compound; symmetry; case; method; remark; result; observed
rhombohedral Si2CGe; #160; (11-20) slab, 6.8 Å slab; PBEsol; -; γ_surf 0.66 J/m²; -
trigonal Mo2Se3Te; #156; F_i[0], calculated in a cell of 24 atoms; SCAN; -; "cell spin magnetic moment 0.911 μB; highest spin moment of any atom 0.186 μB"; -
chalcopyrite AgInS2; #122; Zn_Ag, 25% Zn substitution; r2SCAN; -; "computed max. energy gap near EF 0.592 eV; computed energy gap between occupied and unoccupied states 0.000 eV"; undoped AgInS2 (I-42d): band gap 1.86 eV (300 K, polarized electroreflectance)
tetragonal Zr2N; #136; -; PBEsol; -; "a 5.369 Å; c-axis lattice parameter 3.273 Å; density 6.915 g/cm3; mean nearest-neighbour (NN) spacing 2.249 Å; min. internuclear distance 2.249 Å"; -
monoclinic ScInAlGaO6; #8; -; SCAN; doubtful; directionally averaged hole effective mass (harmonic mean) 2.977 m₀; -
rhombohedral Hg2STe; #160; -; r2SCAN; -; density of states within about 0.2 eV of the Fermi energy 0.063 states/eV per atom; -
orthorhombic NiSi; #59; Pt_Ni, substituted fraction x = 1/16; PBEsol; -; "a 2.984 Å; b 3.286 Å; c-axis lattice parameter 4.697 Å; mean dopant–neighbour distance over the 10 closest atoms 2.551 Å; change in average atomic volume 1.940 %"; -
monoclinic HfPtSSe3; #8; freestanding sheet, 1L; PBEsol; -; computed bandgap energy 0.52 eV; -
Bi3SbS3Te3; Pm; sheet, 1 layer; PBE+D3; doubtful: it includes the strain energy of another functional's geometry; formation energy from the elements -0.24 eV atom⁻¹; -
rhombohedral PdZn; #166; (11-20) slab, 5.7 Å slab; LDA; -; density of states within about 0.2 eV of the Fermi energy 0.459 states/eV per atom; -
orthorhombic TiVGe2; #44; (100) slab, 8.0 Å slab; PBEsol; -; "mean nearest-neighbour (NN) spacing 2.525 Å; height difference between the highest and lowest nuclei in the film 6.375 Å; min. internuclear distance 2.483 Å"; -
orthorhombic GeSiO4; #65; (010) slab, 15.3 Å slab; HSE06@PBE; -; computed bandgap energy 4.16 eV; -